Calculated properties

Sr2Pb4Te3Se3 (space group C2/m) was studied in DFT (r2SCAN), where its volume per atom equals 33 Å³ per atom.
Within PET-MAD-S 1.6 (machine-learned potential), monoclinic SrCa3Zr4O12 (space group Pm) is found to have a volume per atom of 13 Å³ per atom.
Within DFT (PBEsol), CaRhZn (space group Pnma) is found to have a volume per atom of 19 Å³ per atom.
Within SevenNet-0 (machine-learned potential), tetragonal MoPt3Cu2 (space group P4/mmm) is found to have a volume per atom of 14 Å³ per atom.
orthorhombic ZrRh (space group Cmcm) was studied in r2SCAN+rVV10, where its volume per atom equals 18 Å³ per atom. Experiment gives ZrRh (Pm-3m) a volume of 17.89 Å³/atom (diffraction).
orthorhombic Mn2Co3Al (space group Cmmm) was studied in PET-OMat-S (machine-learned potential), where its volume per atom equals 11 Å³ per atom.
monoclinic Ti3Co2Ru2Al (space group C2/m) was studied in PET-OMat-S (machine-learned potential), where its volume per atom equals 14 Å³ per atom.
Within DFT (PBEsol), triclinic LaScPt2O8 (space group P-1) is found to have a volume per atom of 14 Å³ per atom.
Within DFT (r2SCAN), monoclinic Cd3ZnS3Te (space group Cm) is found to have a volume per atom of 26 Å³ per atom.
Within PET-MAD-S 1.6+D3(BJ) (machine-learned potential), Zn2SeTe (space group I-42d) is found to have a volume per atom of 25 Å³ per atom.
NbCl4 (space group C2/m) was studied in DFT-LDA, where its volume per atom equals 21 Å³ per atom. As measured, it has a volume of 24.57 Å³/atom (diffraction).
orthorhombic NbPdGe (space group Pnma) was studied in hybrid DFT (HSE06), where its volume per atom equals 16 Å³ per atom.
MgHfNi (space group P-62m) was studied in hybrid DFT (HSE06), where its volume per atom equals 17 Å³ per atom.
Within DFT (PBEsol), tetragonal CoPt4Pd (space group P4/mmm) is found to have a volume per atom of 14 Å³ per atom.
YSi (space group Cmcm) was studied in DFT-LDA, where its volume per atom equals 21 Å³ per atom.
AgHg2InS4 (space group I-42m) was studied in DFT (PBEsol), where its volume per atom equals 25 Å³ per atom.